## monoclinic KCuSc2Te4 (P2/m)
r2SCAN+rVV10 results
crystal density: 5.13 g cm⁻³
cohesive energy per atom: 4.13 eV per atom

## Be-doped CuGaS2 (10^19.3 cm⁻³) grown at 925 °C with an anion share of 1 and a Cu share of 1
HSE (33% exact exchange) results
acceptor binding energy: 0.0851 eV

## triclinic Cd2(PO4)(OH) (P-1)
r2SCAN+rVV10 results
heat of formation: -1.83 eV per atom

## Cu2O:Li ([Li] = 10^16 cm⁻³, growth temperature 1100 °C, anion share 1)
HSE06 defect energies in mass-action equilibrium results
remark: a lower limit
decimal logarithm of the solubility in atoms per cubic centimetre: 21.50

## orthorhombic CaIr3P2 (Imma)
r2SCAN meta-GGA results
crystal density: 11.82 g cm⁻³
cohesive energy per atom: 5.76 eV per atom
DOS at the Fermi level: 0.356 per eV per atom

## Cs2ZnTi2O6 (C2221)
r2SCAN meta-GGA results
heat of formation: -2.65 eV per atom

## orthorhombic Ca3Mg4Ge4 (121) surface (Immm)
r2SCAN meta-GGA results
γ_surf: 0.80 J/m2

## monoclinic Na2MoO4 (C2/m)
r2SCAN meta-GGA results
self-trapping energy E_ST for electrons: 1.18 eV
depth of the electron polaron state below the conduction band minimum: 2.71 eV
depth of the self-trapped electron level on Mo: 2.71 eV

## half-Heusler YPtSb
r2SCAN meta-GGA results
theoretical minimum direct band gap: 0.46 eV
theoretical energy gap including spin-orbit interaction: 0.25 eV
experimental value: band gap 0.16 eV (high-temperature resistivity)

## orthorhombic Nb5AlSn3 (Imm2)
r2SCAN meta-GGA results
total magnetic moment per atom: 0.00 Bohr magnetons per atom

## orthorhombic Na3MoO3N (Pmn21)
r2SCAN meta-GGA results
theoretical energy band gap: 4.14 eV

## Si: silicon with 2 O added, structure 278ebb
PBEsol results
energy relative to the starting structure: -0.39 eV

## hexagonal NaTaTe2 (P63/mmc)
r2SCAN+rVV10 results
minimum eigenvalue of the hole effective-mass tensor: 0.51 m₀
hole effective mass in the heaviest direction: 0.89 m₀
m*_DOS,h: 1.41 m₀
energy separation to the next band at the valence band maximum: 0.90 eV
smallest separation ΔE_min to the next band for near-edge hole states: 0.00 eV
depth of the highest opposite-spin valence state below the valence band maximum: 0.00 eV

## Mo6SbS8 (R-3), (11-20) surface
r2SCAN meta-GGA results
γ_surf: 0.52 J/m2

## orthorhombic PbScF7 (Imma)
r2SCAN meta-GGA results
heat of formation: -3.00 eV per atom

## tetragonal Ra2Ca2Bi2O (I4/mmm)
HSE06 hybrid DFT results
theoretical energy band gap: 0.93 eV